First-principles data

rVV10 run on FMnSe in No. 156, atomically thin sheet, 3-layer-thick film finished: DOS near EF (about ±0.2 eV) = 0.360 states/eV per atom, DOS spin polarization near EF = 99.74 %, max. atomic spin moment ms = 3.795 μB
SG4 run on Cu3NbS2Te2 in No. 35, point defect Bi_Te, 1-in-8 replacement finished: calculated maximum gap around the Fermi energy = 0.771 eV, calculated HOMO-LUMO gap = 0.000 eV
HSE06 hybrid DFT run on HfN2Nb in No. 57 finished: DOS near EF (about ±0.4 eV) = 0.234 states/eV per atom
r²SCAN+D3(BJ) run on AlGa2In5N8 in No. 156, point defect V_Ga^0 (site 2 of 2), 48-atom cell, chemical potentials of the pure elements finished: defect formation enthalpy ΔHf = 6.94 eV
HSE06 hybrid DFT run on Au3Ga4MgSr2 in No. 115, point defect V_Au^0 (5-fold site), 30-atom supercell finished: DOS near EF (about ±0.4 eV) = 0.398 states/eV per atom
LDA (VWN) run on HfN2U in No. 123 finished: DOS near EF (about ±0.4 eV) = 0.894 states/eV per atom
HSE06 hybrid DFT run on In4ScY3 in No. 123 (remark: doubtful: it includes the strain energy of another functional's geometry) finished: formation energy from the elements = -0.56 eV per atom
MACE-MPA-0+D3(BJ) (machine-learned potential) run on Cd8Se5Te3 in No. 156, point defect V_Te^0 (site 1 of 3), 48-atom cell, chemical potentials of the pure elements finished: defect formation enthalpy ΔHf = 2.16 eV
rVV10 run on MoTe2 in No. 187, atomically thin sheet, 2-layer-thick film finished: ionisation energy = 4.94 eV [lab value: MoTe2 (P63/mmc): ionisation energy 4.9 eV ((0001) face, photoemission)]
DFT-LDA run on SnSe in P21/m, sheet, 2 layers (remark: doubtful: the cells may differ in a second way, such as a distortion that only some of them made, so their differences needn't come from the stated change) finished: electron affinity = 3.92 eV [lab value: SnSe (orthorhombic (GeS-type, Pnma)): electron affinity 4.03 eV ((100) face, photoemission plus optical absorption)]
EV93 run on Cd3SSeTe in No. 9 finished: direction-averaged hole mass mh (harmonic mean) = 0.364 m₀
HSE12 run on Mg2MnSe3 in No. 44, (100) surface plane, 6.3 Å thick (remark: not the ground state) finished: electron affinity = 3.04 eV